We ran PBE on In3SbP2 [I-4m2] (-1.5% biaxial strain in the (110) plane, other dimensions held) (remark: without LO-TO splitting) and found that its maximum zone-center phonon frequency (no LO-TO splitting) is 295 1/cm. Experimentally, In3SbP2 (alloy, F-43m) has a highest zone-centre phonon of 295 cm⁻¹ (film, room-temperature Raman scattering).
When hafnium titanium oxide (Hf2TiO6) [Immm] is calculated with MACE-MPA-0 (machine-learned potential) (remark: without LO-TO splitting), the maximum zone-center phonon frequency (no LO-TO splitting) is 655 1/cm.
When zirconium titanium nitride (ZrTiN2) [P4/mmm] (+3% uniaxial strain parallel to [001]) is calculated with PBE (remark: without LO-TO splitting), the maximum zone-center phonon frequency (no LO-TO splitting) is 559 1/cm.
When magnesium zinc oxide (MgZnO2) [Pmn21] (+1.6% biaxial strain in (001), no Poisson relaxation) is calculated with PBE (remark: without LO-TO splitting), the maximum zone-center phonon frequency (no LO-TO splitting) is 509 1/cm.
We ran SevenNet-l3i5 (machine-learned potential) on the La-Al-Ga compound LaAl2Ga2 [P-3m1] (remark: without LO-TO splitting) and found that its maximum zone-center phonon frequency (no LO-TO splitting) is 240 1/cm.
When niobium zinc lead carbide (Nb4ZnPbC2) [P-6m2] is calculated with MACE-MPA-0 (machine-learned potential) (remark: without LO-TO splitting), the maximum zone-center phonon frequency (no LO-TO splitting) is 481 1/cm.
When ZrGeO4 [Cmmm] is calculated with PBEsol (remark: without LO-TO splitting), the maximum zone-center phonon frequency (no LO-TO splitting) is 781 1/cm. As measured, ZrGeO4 (I41/a) has a highest zone-centre phonon of 802 cm⁻¹ (powder, Raman spectroscopy).
We ran rev-vdW-DF2 on lead zirconium oxide (PbZrO3) [P4mm] (lattice parameters set to PbTiO3 values) (remark: without LO-TO splitting) and found that its maximum zone-center phonon frequency (no LO-TO splitting) is 723 1/cm.
When WMoO6 [P4mm] is calculated with r2SCAN (remark: without LO-TO splitting), the maximum zone-center phonon frequency (no LO-TO splitting) is 1029 1/cm.
When LaNi2Ge2 [I4/mmm] (+0.5% uniaxial strain along [001]) is calculated with PBEsol (remark: without LO-TO splitting), the maximum zone-center phonon frequency (no LO-TO splitting) is 244 1/cm.
We ran PET-OMat-S (machine-learned potential) on Mn2PCl [P3m1] (remark: not the ground state; without LO-TO splitting) and found that its maximum zone-center phonon frequency (no LO-TO splitting) is 502 1/cm.
We ran SevenNet-0 (machine-learned potential) on HfZr2TiSe8 [P-4m2] (remark: without LO-TO splitting) and found that its maximum zone-center phonon frequency (no LO-TO splitting) is 191 1/cm.